Simulation summary

When P at the Te position (next to 3 W) in ordered W0.5Mo0.5Se1.5Te0.5 in P3m1, No. 156 (x_P = 16.7%) is calculated with PBE+D3(BJ), the unit-cell edge length a is 3.324 angstrom, the length of lattice vector c is 25.74 angstrom, the avg. dopant–NN distance (3 neighbors) is 2.428 angstrom and the change in average atomic volume is -1.500 %.

When Sb at the Mo position (site 2 of 2) in ordered W0.5Mo0.5SSe in Pm, No. 6 (substituted fraction x = 1/4) is calculated with PBE+D3(BJ), the unit-cell edge length a is 5.688 angstrom, the unit-cell parameter b is 3.289 angstrom, the length of lattice vector c is 12.36 angstrom, the avg. dopant–NN distance (6 neighbors) is 2.611 angstrom and the change in average atomic volume is 3.691 %.

When HfTa2C3 in Immm, No. 71 is calculated with PBEsol, the unit-cell edge length a is 3.177 angstrom, the unit-cell parameter b is 4.487 angstrom, the length of lattice vector c is 9.526 angstrom, the density is 14.10 g/cm3, the average nearest-neighbor distance is 2.236 angstrom and the minimum interatomic distance is 2.234 angstrom.

We ran PBE on F at the O position (next to 1 Hf and 1 Pb) in Ba2PbHfO6 in P4/mmm, No. 123 (substituted fraction x = 1/24) and found that its unit-cell edge length a is 6.093 angstrom, its length of lattice vector c is 4.273 angstrom, its avg. dopant–NN distance (2 neighbors) is 2.301 angstrom and its change in average atomic volume is 2.051 %.

We ran PBEsol on Ti at the Nb position in WC-type NbN (substituted fraction x = 1/18) and found that its unit-cell edge length a is 2.930 angstrom, its length of lattice vector c is 2.846 angstrom, its avg. dopant–NN distance (6 neighbors) is 2.202 angstrom and its change in average atomic volume is -0.627 %.

When NiAg3Cu4 in Cm, No. 8 is calculated with PBEsol, the unit-cell edge length a is 4.669 angstrom, the unit-cell parameter b is 2.678 angstrom, the length of lattice vector c is 17.17 angstrom, the density is 9.888 g/cm3, the average nearest-neighbor distance is 2.552 angstrom and the mean interatomic distance between nickel and its 12 nearest neighbouring atoms is 2.624 angstrom.

We ran PBE on C at the N position (site 4 of 4) in α-Si3N4 (substituted fraction x = 1/16) and found that its unit-cell edge length a is 7.847 angstrom, its length of lattice vector c is 5.665 angstrom, its avg. dopant–NN distance (3 neighbors) is 1.820 angstrom and its change in average atomic volume is 1.056 %.

We ran PBE on Fe5PtNi4 in Pmmm, No. 47 and found that its unit-cell edge length a is 2.581 angstrom, its unit-cell parameter b is 3.603 angstrom and its length of lattice vector c is 12.82 angstrom.

When Al at the Ge position (2-fold site) in ordered GeS0.5Te0.5 in Pm, No. 6 (at a (001) biaxial strain of +0.8% (ordered structure's axes), site fraction 1/16) is calculated with PBE, the unit-cell edge length a is 4.384 angstrom, the unit-cell parameter b is 4.039 angstrom, the length of lattice vector c is 5.918 angstrom, the avg. dopant–NN distance (2 neighbors) is 2.391 angstrom and the change in average atomic volume is -2.369 %.

We ran PBEsol on Ge at the C position (next to 6 Ta) in Ta2TiC3 in P-3m1, No. 164 (substituted fraction x = 1/12) and found that its unit-cell edge length a is 3.163 angstrom, its length of lattice vector c is 7.718 angstrom, its avg. dopant–NN distance (6 neighbors) is 2.427 angstrom and its change in average atomic volume is 5.005 %.

When IrNiGe2 in Pmn2_1, No. 31 is calculated with PBEsol, the unit-cell edge length a is 3.585 angstrom, the unit-cell parameter b is 5.332 angstrom, the length of lattice vector c is 6.042 angstrom, the density is 11.39 g/cm3, the average nearest-neighbor distance is 2.404 angstrom and the minimum interatomic distance is 2.401 angstrom.

When CrI2 in Cmc21 is calculated with PBE+D3(BJ), the unit-cell edge length a is 3.916 angstrom, the unit-cell parameter b is 7.313 angstrom, the length of lattice vector c is 13.14 angstrom, the density is 5.397 g/cm3, the average nearest-neighbor distance is 2.746 angstrom and the mean layer spacing is 6.570 angstrom. In the lab, CrI2 (Cmc21) shows a = 3.915, b = 7.56, c = 13.553 Å (diffraction, on the paper's own axes). In the lab, CrI2 (monoclinic, C2/m) shows a density of 5.196 g/cm³.